AuBr (I41/amd), on the lattice of AuCl; GLLB-SC; hole mass (harmonic mean over directions): 0.367 m_e
ordered GeS0.5Se1.25Te0.25 (P3m1); hybrid DFT (HSE06); density of states within about 0.4 eV of the Fermi level: 0.203 states/eV per atom
ordered AlSb0.5As0.5 (P4/mmm), uniaxial [110] strain of -1.2%; hybrid DFT (HSE06) (remark: doubtful); mean Fermi velocity: 7.640 10⁵ m/s
Ta6GeSi2 (P-62m); DFT (r2SCAN); energy of formation: -0.36 eV/atom
Sc4Se3O4 (Amm2); DFT (r2SCAN) (remark: doubtful); mean electron mass: 0.09 m_e
ScNiAl (P63/mmc); TPSS (remark: doubtful: it includes the strain energy of another functional's geometry); energy of formation: -0.53 eV/atom
CdZn4S2Te3 (Cm); DFT (r2SCAN); calculated band gap: 1.43 eV
YScIn2N4 (Cmmm); DFT (PBEsol) (remark: without LO-TO splitting); top optical phonon: 583 cm-1
GdSnN (P4/nmm), pressurized to 1 GPa; DFT (r2SCAN); net moment: 2.19 μB/atom
CdAlBiTe (R3m); PET-OMAD-S (machine-learned potential); volume: 32.9 Å³/atom
InB4P4Sb (I-4); DFT (PBEsol); energy of formation: -0.07 eV/atom
ordered MgSe0.5Te0.5 (I-42d), (100) biaxial strain, ε_∥ = +1.5%, ε_⊥ = 0; DFT (PBEsol); energy relative to the unstrained cell: 3.483 meV/atom; mean in-plane stress, positive in tension: 1.255 GPa
Al4NP3 (P-4m2); PBEsol+D3; mean electron mass: 0.24 m_e
CsLiZnSe2 (I-4m2); PBEsol+U; mean electron mass: 0.20 m_e
PtCuAl2 (P-6m2); MACE-MPA-0 (machine-learned potential); energy of formation: -0.44 eV/atom
Mo2PtAg (Pmm2); DFT (r2SCAN); lattice constant a: 2.726 Å; lattice constant b: 4.530 Å; lattice constant c: 5.037 Å; density: 13.21 g/cm³; mean distance to the nearest neighbour: 2.722 Å
TaTiC2 (Pmmn); DFT (PBEsol); electron-phonon coupling constant λ: 0.480; electrons' mean free path at 300 K: 7.166 nm
SrAgF4 (I4/mcm); DFT (PBEsol); bulk modulus: 65 GPa
K2PdO3 (C2/m); r2SCAN+D3(BJ)-ATM; volume: 13.9 Å³/atom
ZrTiMoPd (F-43m); DFT (r2SCAN); density: 8.401 g/cm³; mean distance to the nearest neighbour: 2.799 Å; lattice constant a: 6.463 Å; mean distance from the Pd site to its 8 nearest neighbours: 2.799 Å
ordered Ga0.2Al0.8N (R3m); hybrid DFT (HSE06); calculated band gap: 4.14 eV
Ba2IrO4 (I4/mmm), +1.2% shear deformation between [100] and [001]; LAK; density of states within about 0.2 eV of the Fermi level: 0.505 states/eV per atom
Ti5TaSb2 (P-4m2); PET-OMat-S (machine-learned potential); shear modulus (Hill average): 33.12 GPa; Young's modulus (Hill average): 90.69 GPa; elastic constant C11: 195.8 GPa; elastic constant C12: 80.88 GPa; elastic constant C13: 71.54 GPa; elastic constant C33: 200.9 GPa
PtNO2F6 (Cmmm); vdW-DF2; energy of formation: -1.07 eV/atom
ordered Al0.5Ga0.5PO4 (Cm); PET-MAD-S 1.6 (machine-learned potential); volume: 11.0 Å³/atom
MgMoO4 (I41/a); G0W0+BSE; binding energy of the lowest direct exciton: 0.972 eV; refractive index at 589 nm with excitons: 2.127; vs experimental value: MgMoO4 (C2/m): refractive index 1.83 (powder, at 589 nm, middle principal value, grain immersion in white light)
MgGa2GeN4 (I-42m); DFT (r2SCAN); density: 5.250 g/cm³; mean distance to the nearest neighbour: 1.915 Å; lattice constant a: 4.578 Å; lattice constant c: 8.827 Å; mean distance from the Ga site to its 4 nearest neighbours: 1.959 Å
Zn3Sn2SiP6 (C2); DFT (PBEsol); hole mass (harmonic mean over directions): 0.190 m_e
YPdAs (P63mc); RPA@r2SCAN; energy of formation: -1.29 eV/atom
Cs4Na2AsP (P-6m2); PBEsol+D3(BJ); hole mass (harmonic mean over directions): 2.429 m_e
SrPtSi3 (I4mm), pressurized to 5 GPa; BEEF-vdW; density of states within about 0.2 eV of the Fermi level: 0.295 states/eV per atom
HfTi2Pt4Sb4 (I-42m); PET-MAD-S 1.6 (machine-learned potential); bulk modulus: 104 GPa